compound; symmetry; system; method; remark; result; experiment
LiMgAuSn; F-43m; -; PBEsol; without LO-TO splitting; top optical phonon 303 cm⁻¹; -
Ta2Nb2WC5; R-3m; biaxially strained by -1% in the (0001) plane; PET-MAD-S 1.6 (machine-learned potential); -; volume 10.9 Å³ per atom; -
NaSrIn3P4; P-43m; -; PBE; -; volume 28.2 Å³ per atom; -
zinc-blende ZnS; F-43m; -; LDA; doubtful: it includes the strain energy of another functional's geometry; energy of formation -0.89 eV per atom; formation enthalpy -206.1 kJ/mol
TiTaSiGe; Pmmm; biaxially strained by -1% in the (010) plane; PBE; -; "longest distance from Si to its first shell of neighbours 3.030 Å; strain normal to the (010) plane 0.695 %"; -
HfVN2; P4/mmm; -; PBE; "not the ground state; without LO-TO splitting"; top optical phonon 538 cm⁻¹; -
FeCoPtNi; Pmmm; -; PET-OMat-S (machine-learned potential); -; volume 12.4 Å³ per atom; -
GaS (gallium monosulfide); -; isolated sheet; r²SCAN+rVV10; -; ionization potential 6.58 eV; -
Fe2PtNi5; Pmm2; [001] axis strained uniaxially by +3%; vdW-DF-C09; -; net moment 1.17 μB per atom; -
InGaSbP; R3m; -; PBE; doubtful: it includes the strain energy of another functional's geometry; energy of formation -0.10 eV per atom; -
CsRbBa2I6; P4/mmm; at 2 GPa; HSE06@PBE; -; calculated smallest direct gap 4.445 eV; -
In3BP3Sb; P3m1; -; PBEsol; -; "density 4.993 g/cm³; mean distance to the nearest neighbour 2.428 Å; lattice constant a 4.000 Å; lattice constant c 13.68 Å; mean distance from the In site to its 4 nearest neighbours 2.560 Å"; -